Calculated properties

formula & symmetry & case & method & remark & result & observed \\
\hline
monoclinic ordered Sn$_{0.125}$Si$_{0.375}$Ge$_{0.5}$ & Cm, monoclinic & +0.8% (001) biaxial strain & DFT-LDA & - & cell volume per atom 22 Å³/atom & - \\
ZnSe & - & - & DFT (PBE) & doubtful & static dielectric constant 11 & static permittivity 9.2 (zincblende) \\
InN & - & -2.4% (11$\bar{2}$0) biaxial strain & GFN1-xTB (tight binding) & - & E(ε) − E(0) 8.150 meV/atom; direction-averaged in-plane stress σ$_{ip}$ (positive for tension) -3.154 GPa & - \\
β-Ga$_2$O$_3$ & C2/m, monoclinic & +3% (100) biaxial strain & GFN1-xTB (tight binding) & - & cell volume per atom 11 Å³/atom & unstrained Ga2O3 (C2/m): volume 10.44 Å³/atom (273 K, diffraction) \\
MgCdSn2O6 & R3 & +4.5% uniaxial strain along [0001], other dimensions held & r2SCAN meta-GGA & - & avg. NN distance r$_{NN}$ 2.087 Å; shortest O–X distance (X in the first shell) 2.056 Å; d$_{max}$ from O to its first coordination shell 2.281 Å & - \\
Ni3Al4 & C2/m & - & PBE+rVV10L & doubtful: it includes the strain energy of another functional's geometry & E$_f$ -0.4 eV per atom & - \\
La2CoNi & R3m & at 2 GPa & DFT (PBEsol) & - & D(E) averaged from about 0.2 eV below to about 0.2 eV above E$_F$ 1.220 states/eV per atom & - \\
2H-WSSe & P63mc & +2% biaxial strain in the (0001) plane & rev-vdW-DF2 & - & calculated smallest direct gap 1.438 eV & WSSe (alloy, P63/mmc): optical gap 1.77 eV (1 layer, micro-photoluminescence peak) \\
cubic ordered Si$_{0.5}$Sn$_{0.5}$ & F$\bar{4}$3m, cubic & - & DFT (PBEsol) & - & calculated bandgap 0.5 eV & - \\
rhombohedral InSc$_4$Y$_2$N$_7$ & R3m, rhombohedral & ε$_{biax}$ = +3% in the (11$\bar{2}$0) plane, all other strains zero & DFT (PBE) & doubtful & conduction-band effective mass 0.32 m_0 & - \\
MgCuO2 & P-6m2 & - & PBE+D3(BJ) & - & D(E) averaged from about 0.2 eV below to about 0.2 eV above E$_F$ 0.462 states/eV per atom; ⟨v$_F$⟩ 2.877 10⁵ m/s & - \\
orthorhombic ordered Hf$_{0.25}$Ti$_{0.75}$O$_2$ & Immm, orthorhombic & - & GLLB-SC & - & reciprocal of the direction-averaged inverse hole effective mass 2.441 m_0 & - \\
wurtzite InP & P6$_3$mc, hexagonal & - & DFT-LDA & - & compression modulus 72 GPa & InP (zincblende, F-43m): bulk modulus 71.1 GPa (ultrasonic) \\
rhombohedral In$_2$SbAl$_2$As$_5$ & R3m, rhombohedral & at the lattice parameters of In$_2$GaAl$_2$As$_5$ & DFT (PBEsol) & - & avg. NN distance r$_{NN}$ 2.489 Å; mean Sb-site bond distance (CN = 4) 2.697 Å & - \\
cubic Co$_5$Ti$_3$ & Im$\bar{3}$m, cubic & - & DFT (PBEsol) & - & mass per unit volume 7.694 g/cm^3; avg. NN distance r$_{NN}$ 2.486 Å; a-axis lattice constant 5.741 Å; mean Co-site bond distance (CN = 8) 2.486 Å & - \\
trigonal PbSiGe$_2$ & P3m1, trigonal & -2.4% uniaxial strain parallel to [1$\bar{1}$00] & DFT (PBEsol) & - & E(ε) − E(0) 4.045 meV/atom; tension-positive uniaxial stress -1.918 GPa & - \\